First-principles data

## Sc2AsO2 in I4/mmm
r2SCAN results
bulk modulus: 98 GPa

## Ti3BTe in P2_1/m
r2SCAN results
mean Bader basin volume (Ti): 12.1 Å³
mean Bader basin volume (B): 12.4 Å³
mean Bader basin volume (Te): 27.9 Å³

## SrYPd2 in P4/mmm
r2SCAN results
volume: 24 Å³/atom

## CaCuO(AsO4) in P212121
r2SCAN results
electron mass (along a): 4.9 m_e
electron mass (along b): 7.9 m_e
electron mass (along c): 8.2 m_e

## Cs2LiNp3O12 in R-3m
r2SCAN results
bulk modulus: 48 GPa

## Na3Y2PuO6 in C2/m
r2SCAN results
formation energy: -2.9 eV/atom

## Pt8Au in Immm
r2SCAN results
reflectance (450 nm): 69 %
reflectance (550 nm): 75 %
reflectance (633 nm): 77 %
reflectance (650 nm): 78 %

## Sr3Ge3Si in C2/m
r2SCAN results
resistivity times mean free path along worst axis: 116 ×10⁻¹⁶ Ω m²

## BaCo(PO4)F in P2_12_12_1
r2SCAN+U results
energy above hull: 0.0 meV/atom
density: 4.87 g/cm³

## ScFeNiGe2 in I-4m2
r2SCAN results
formation energy: -0.4 eV/atom

## C10H12I8N2Te in C2/c
r2SCAN+rVV10 results
electron effective mass: 0.96 m_e

## LaRhSn in P-62m
r2SCAN results
electrons per atom (filled shells, La 5d): 2.2
band centre from the Fermi level (filled shells, La 5d): -2.31 eV
electrons per atom (filled shells, La 4f): 0.2
band centre from the Fermi level (filled shells, La 4f): -1.59 eV
electrons per atom (filled shells, Rh 4d): 8.4
band centre from the Fermi level (filled shells, Rh 4d): -2.19 eV

## NiCr2O4 in Ima2
r2SCAN+U results
electron effective mass: 8.20 m_e

## LiMnPO4 in Pnma
r2SCAN+U results
volume: 11 Å³/atom
experimental value: volume 10.81 Å³/atom (diffraction)

## Li2V6O15 in C2/m
HSE06 results
sizes of the largest moments within atomic spheres (V): 0.51 μB
sizes of the largest moments within atomic spheres (O): 0.10 μB

## CsTlNbBr6 in C2/c
HSE06 results
computed band gap: 1.4 eV

## AlSnS2 in P3m1
r2SCAN+rVV10 results
electrons per atom (filled shells, Al 3p): 1.7
electrons per atom (filled shells, Sn 5s): 1.7
band centre from the Fermi level (filled shells, Sn 5s): -6.09 eV
electrons per atom (filled shells, Sn 5p): 1.9
band centre from the Fermi level (filled shells, Sn 5p): -2.96 eV
electrons per atom (filled shells, S 3p): 4.7

## SrPd2Al9 in P6/mmm
r2SCAN results
interband ε2 (3 eV): 17
interband ε2 (5 eV): 3.9

## V2CrCo in P4/mmm
r2SCAN results
electrons per atom (filled shells, V 3d): 3.9
band centre from the Fermi level (filled shells, V 3d): -1.89 eV
electrons per atom (filled shells, Cr 3d): 5.2
band centre from the Fermi level (filled shells, Cr 3d): -1.81 eV
electrons per atom (filled shells, Co 3d): 7.8
band centre from the Fermi level (filled shells, Co 3d): -2.40 eV

## Sr2Pd4PtGe3 in P-4m2
r2SCAN results
mean Bader basin volume (Sr): 17.9 Å³
mean Bader basin volume (Pd): 20.9 Å³
mean Bader basin volume (Pt): 23.1 Å³
mean Bader basin volume (Ge): 18.5 Å³

## Pb2CdO2ICl in Cm
r2SCAN+SOC results
valence spin splitting: 100 meV
valence spin splitting coefficient α: 0.75 eV Å
conduction spin splitting: 19 meV
conduction spin splitting coefficient α: 0.37 eV Å

## CuInZrTe3 in Pnma
r2SCAN+rVV10 results
formation energy: -0.6 eV/atom

## SrCe3Ti4O12 in Pm
r2SCAN+U results
magnetic moment: 0.3 μB/atom

## Tl3Mg2US6 in C2/m
r2SCAN shifted to the HSE06 gap results
refractive index at 589 nm (along b): 2.80
refractive index at 589 nm (along a): 2.80
refractive index at 589 nm (perpendicular to the ab plane): 2.99